DFT results

Calculations on CaSbAsO6 in No. 163 with HSE06 hybrid DFT yield a calculated least direct gap of 5.23 eV, a calculated band gap with spin-orbit coupling of 5.10 eV and a calculated least direct gap with spin-orbit coupling of 5.22 eV.

With HSE06 hybrid DFT, we obtain for K6PuBr8 in No. 148 a calculated least direct gap of 1.51 eV.

Calculations on CsLiYI5 in No. 15 with r2SCAN+rVV10 yield a calculated least direct gap of 3.36 eV and a calculated band gap with spin-orbit coupling of 3.07 eV.

With r2SCAN+rVV10, we obtain for Ba2BN2Br in No. 166 a calculated least direct gap of 3.26 eV.

Calculations on IrTaO4 in I41md with HSE06 hybrid DFT yield a calculated least direct gap of 2.52 eV, a calculated band gap with spin-orbit coupling of 2.35 eV and a calculated least direct gap with spin-orbit coupling of 2.35 eV.

With HSE06 hybrid DFT, we obtain for EuAl2Se4 in Cccm a calculated least direct gap of 3.09 eV.

Calculations on FeMoO4F in No. 15 with HSE06 hybrid DFT yield a calculated least direct gap of 3.91 eV.

With HSE06 hybrid DFT, we obtain for NaIn4I5 in No. 87 a calculated least direct gap of 2.10 eV, a calculated band gap with spin-orbit coupling of 2.04 eV and a calculated least direct gap with spin-orbit coupling of 2.04 eV.

With r2SCAN meta-GGA, we obtain for palmierite-type Pb3V2O8 a calculated least direct gap of 3.43 eV and a calculated band gap with spin-orbit coupling of 3.11 eV.

Calculations on CaYAgS3 in No. 63 with HSE06 hybrid DFT yield a calculated least direct gap of 2.82 eV and a calculated band gap with spin-orbit coupling of 2.57 eV.

With HSE06 hybrid DFT, we obtain for K2PdS8O26 in No. 2 a calculated least direct gap of 3.81 eV and a calculated band gap with spin-orbit coupling of 3.77 eV.

With r2SCAN meta-GGA, we obtain for Sr2Pt3O8 in C2/m a calculated least direct gap of 1.53 eV and a calculated band gap with spin-orbit coupling of 1.50 eV.

Calculations on Mn5OF11 in No. 1 with HSE06 hybrid DFT yield a calculated least direct gap of 1.61 eV.

With HSE06 hybrid DFT, we obtain for LiCa2FeN2 in P42/mnm a calculated least direct gap of 1.96 eV.

With HSE06 hybrid DFT, we obtain for K5V3F14 in Cccm a calculated least direct gap of 3.40 eV.

With HSE06 hybrid DFT, we obtain for Rb2TaOCl5 in I4mm a calculated least direct gap of 3.93 eV, a calculated band gap with spin-orbit coupling of 3.88 eV and a calculated least direct gap with spin-orbit coupling of 3.89 eV.

With HSE06 hybrid DFT, we obtain for cubic SrHfO3 a calculated least direct gap of 5.65 eV, a calculated band gap with spin-orbit coupling of 5.29 eV and a calculated least direct gap with spin-orbit coupling of 5.47 eV. Measurements on it find a band gap of 6.1 eV (cubic perovskite). Measurements on SrHfO3 (Pnma) find a band gap of 6.1 eV (film, spectroscopic ellipsometry).

With HSE06 hybrid DFT, we obtain for C18H24I2 in P-1 a calculated least direct gap of 4.46 eV, a calculated band gap with spin-orbit coupling of 4.17 eV and a calculated least direct gap with spin-orbit coupling of 4.32 eV.

Calculations on TiVMo2O6 in No. 146 with HSE06 hybrid DFT yield a calculated least direct gap of 2.12 eV.

Calculations on GeN2I2 in No. 12 with HSE06 hybrid DFT yield a calculated least direct gap of 3.22 eV, a calculated band gap with spin-orbit coupling of 2.67 eV and a calculated least direct gap with spin-orbit coupling of 3.07 eV.

Calculations on Li12UN6 in No. 148 with r2SCAN meta-GGA yield a calculated least direct gap of 1.87 eV and a calculated band gap with spin-orbit coupling of 1.53 eV.

Calculations on Tl2YBiS4 in No. 10 with HSE06 hybrid DFT yield a calculated least direct gap of 1.72 eV, a calculated band gap with spin-orbit coupling of 0.84 eV and a calculated least direct gap with spin-orbit coupling of 1.08 eV.

With HSE06 hybrid DFT, we obtain for Ag3CoCl2F6 in No. 2 a calculated least direct gap of 1.24 eV.

With HSE06 hybrid DFT, we obtain for RhSbS3 in No. 11 a calculated least direct gap of 1.08 eV, a calculated band gap with spin-orbit coupling of 0.64 eV and a calculated least direct gap with spin-orbit coupling of 1.07 eV.

With HSE06 hybrid DFT, we obtain for La2HAsO in I-4m2 a calculated least direct gap of 0.47 eV, a calculated band gap with spin-orbit coupling of 0.35 eV and a calculated least direct gap with spin-orbit coupling of 0.35 eV.

Calculations on SrHgRe2O8 in No. 12 with HSE06 hybrid DFT yield a calculated least direct gap of 3.33 eV, a calculated band gap with spin-orbit coupling of 3.31 eV and a calculated least direct gap with spin-orbit coupling of 3.31 eV.

Calculations on Li3Ir2H9 in No. 194 with HSE06 hybrid DFT yield a calculated least direct gap of 2.94 eV, a calculated band gap with spin-orbit coupling of 2.85 eV and a calculated least direct gap with spin-orbit coupling of 2.85 eV.

Calculations on RbK2HgF6 in No. 14 with r2SCAN meta-GGA yield a calculated least direct gap of 0.45 eV and a calculated band gap with spin-orbit coupling of 0.47 eV.

With HSE06 hybrid DFT, we obtain for RbPd(SO4)2 in No. 2 a calculated least direct gap of 1.22 eV.

With HSE06 hybrid DFT, we obtain for CdPdH2F8 in No. 12 a calculated least direct gap of 4.35 eV and a calculated band gap with spin-orbit coupling of 4.13 eV.

Calculations on ordered Na0.5Li0.5Br in No. 122 with HSE06 hybrid DFT yield a calculated least direct gap of 5.64 eV, a calculated band gap with spin-orbit coupling of 5.48 eV and a calculated least direct gap with spin-orbit coupling of 5.48 eV.

With HSE06 hybrid DFT, we obtain for Y2Ge2O7 in No. 2 a calculated least direct gap of 5.52 eV and a calculated band gap with spin-orbit coupling of 5.37 eV.